Simulation summary

Task: estimate the r2SCAN meta-GGA result for YbAuSb in P63mc.
Answer: cell volume per atom 24.1 Å^3/atom
Measurements on it find a volume of 22.87 Å³/atom (diffraction).

Task: estimate the r2SCAN meta-GGA result for KAuO2 in P4/mbm.
Answer: cell volume per atom 16.1 Å^3/atom
Measurements on KAuO2 (Pmmm) find a volume of 15.75 Å³/atom (diffraction).

Q: What does r2SCAN meta-GGA give for Sr2CO4 in P-3m1?
A: The cell volume per atom is 12.9 Å^3/atom.

Task: estimate the r2SCAN meta-GGA result for Ti3Ni7B2 in R-3m (spin polarization neglected).
Answer: cell volume per atom 11.1 Å^3/atom

Q: What does r2SCAN meta-GGA give for LaBiNi2O6 in R3?
A: The cell volume per atom is 11.3 Å^3/atom.

Q: What does r2SCAN meta-GGA give for Sr3Zn6Ga2Ge4 in I4/mmm?
A: The cell volume per atom is 20.1 Å^3/atom.

Task: estimate the r2SCAN meta-GGA result for MnB4O6N in I-4m2.
Answer: cell volume per atom 8.0 Å^3/atom

Task: estimate the r2SCAN meta-GGA result for Fe5Co7Si8 in Pm.
Answer: cell volume per atom 10.6 Å^3/atom